Simulation summary

Al3Ca2Si (R-3m)
functional: DFT (PBEsol)
ρ: 2.64 g/cm3
DOS(E_F): 0.43 per eV per atom

orthorhombic SiS2
functional: r²SCAN+rVV10
highest zone-centre vibrational wavenumber excluding the longitudinal-optical (LO) shift: 623 cm^-1
position of the strongest Raman peak between 120 and 400 cm⁻¹: 144 cm^-1
scattering efficiency S of the strongest band at Raman shifts from 120 to 400 cm⁻¹: 283.4 10⁻⁹ per cm and steradian
total Raman dS/dΩ (non-LO modes, 120–400 cm⁻¹): 524.5 10⁻⁹ per cm and steradian
area of the dominant Raman band in the 120–400 cm⁻¹ window normalised to the whole-spectrum area: 22 %
experimental value: highest zone-centre phonon 630 cm⁻¹ (bulk chain structure of edge-sharing tetrahedra, Raman)

ZrF3 (P4/n)
functional: r²SCAN, of the electrons alone, at long wavelengths
refractive index: 1.946
n_max − n_min: 0.608

Pd4Y3Ca (Im-3m)
functional: DFT (PBEsol)
magnetic moment per atom: 0.00 μB/atom

PtFeP4 (P21/c)
functional: DFT (r2SCAN)
ρ: 7.05 g/cm3
energy above the lowest-energy combination of other phases: 107 meV per atom
cohesive energy per atom: 4.49 eV/atom
DOS(E_F): 0.23 per eV per atom

SnCdPt (F-43m)
functional: r²SCAN+rVV10
ρ: 11.03 g/cm3
energy above the lowest-energy combination of other phases: 7 meV per atom
cohesive energy per atom: 4.08 eV/atom
DOS(E_F): 0.38 per eV per atom

Y2Br3 (C2/m)
functional: DFT (r2SCAN)
conduction-band effective mass: 1.81 m_0

NbNaS3 (Pna21)
functional: DD-r²SCANH with spin-orbit coupling
energy by which the lowest direct gap exceeds the band gap with the DD-r2SCANH functional: 0.00 eV

InAuMg2 (F-43m)
functional: DFT (r2SCAN)
enthalpy of formation: -0.22 eV/atom

PtI4 (C2/c)
functional: rev-vdW-DF2
magnetic moment per atom: 0.00 μB/atom

AgPd2H2 (P3m1)
functional: isotropic Eliashberg theory in r²SCAN
isotropic Migdal–Eliashberg critical temperature: 0.5 K

Li2KAs (Pmmn)
functional: DFT (PBE)
ρ: 2.23 g/cm3
energy above the lowest-energy combination of other phases: -8 meV per atom
cohesive energy per atom: 2.36 eV/atom

CaSnSe2 (R-3m)
functional: hybrid DFT (HSE06)
computed direct gap E_g^dir: 1.45 eV
ρ: 4.84 g/cm3
energy above the lowest-energy combination of other phases: 68 meV per atom

PdP4S3 (I-43m)
functional: r²SCAN+rVV10
ρ: 2.14 g/cm3
energy above the lowest-energy combination of other phases: 115 meV per atom
cohesive energy per atom: 3.69 eV/atom

TaLiN2 (R-3m)
functional: DFT (r2SCAN)
largest principal effective mass of holes: 0.85 m_0
splitting between the top two valence bands at the VBM: 1.36 eV
minimum CB to CB+1 separation ΔE_min around the CBM: 3.11 eV
minimum splitting between the top two valence bands near the VBM: 0.00 eV

GaMg2Te2I3 (P3m1)
functional: r²SCAN+rVV10, averaged at 300 K
mean hole effective mass m_h*: 1.43 m_0